DFT results

formula & symmetry & functional & result & lab value \\
\hline
Sr2Ca3F10 & R-3m & HSE06 & calculated minimum direct band gap 9.27 eV & - \\
MgWN2 & P-6m2 & HSE06 & calculated minimum direct band gap 2.12 eV; calculated E$_g$^SOC 1.17 eV & - \\
Ag2Cu2TeO6 & C2/m & HSE06 & calculated minimum direct band gap 2.44 eV & - \\
tetragonal BaSrTi$_2$O$_6$ & P4/mmm & HSE06 & calculated minimum direct band gap 3.50 eV & BaSrTi2O6 (alloy, Pm-3m): smallest direct gap = 3.96 eV (film, optical transmittance) \\
triclinic SnSb$_3$S$_3$Br$_5$ & P1 & HSE06 & calculated minimum direct band gap 2.22 eV; calculated E$_g$^SOC 1.93 eV & - \\
Y3Bi5O8I8 & Cmm2 & HSE06 & calculated minimum direct band gap 3.11 eV & - \\
CsPa3O8 & Cmcm & HSE06 & calculated minimum direct band gap 4.67 eV & - \\
NaBaB3O6 & C2221 & HSE06 & calculated minimum direct band gap 6.38 eV & - \\